First-principles data

At the r2SCAN level, Li2Ni19Si6O32 [R3m] shows a calculated band gap of 1.60 eV. At the HSE06 level, Ba7Ru2O12 [P2_1] shows a calculated band gap of 2.76 eV. According to r2SCANh, BaNbO2N [P3_1] has a calculated band gap of 2.86 eV. In experiments on BaNbO2N (Pm-3m), the band gap is 2.0 eV (powder, diffuse reflectance). According to r2SCAN+rVV10, Li2TiSe3 [C2/m] has a calculated band gap of 0.61 eV. According to HSE06, ordered Ga0.5Al1.5O3 [Cm] has a calculated band gap of 5.86 eV. As measured, Ga0.5Al1.5O3 (alloy, R-3c) has a band gap of 7.88 eV (film, XPS energy-loss onset). At the HSE06 level, zircon ScVO4 shows a calculated band gap of 4.17 eV. Experimentally, it has an optical gap of 3.49 eV (77 K, lowest band of the luminescence excitation spectrum). According to r2SCAN, Mg3TeO6 [R-3] has a calculated band gap of 4.00 eV. According to HSE06, InZrS3 [P-3m1] has a calculated band gap of 1.58 eV. At the r2SCAN level, Zn2SiTe4 [I-4] shows a calculated band gap of 1.30 eV. According to HSE06, Li2Ca3Ge2Te4Se2 [R-3m] has a calculated band gap of 2.04 eV. According to r2SCAN, WGe2 [P6222] has a calculated band gap of 0.00 eV. At the HSE06 level, RbCuS2 [Cmcm] shows a calculated band gap of 1.43 eV. At the r2SCANh level, RbHf6(CN2)2F21 [C2/m] shows a calculated band gap of 4.83 eV. According to HSEsol, LaMg3Sb3 [Pnma] has a calculated band gap of 0.56 eV. According to DD-r2SCANH with spin-orbit coupling, PtSiS [R3m] has a calculated band gap of 1.10 eV. According to HSE06, NaSbTe2 [R-3m] has a calculated band gap of 1.16 eV. As measured, NaSbTe2 (alloy, Fm-3m) has a band gap of 0.47 eV.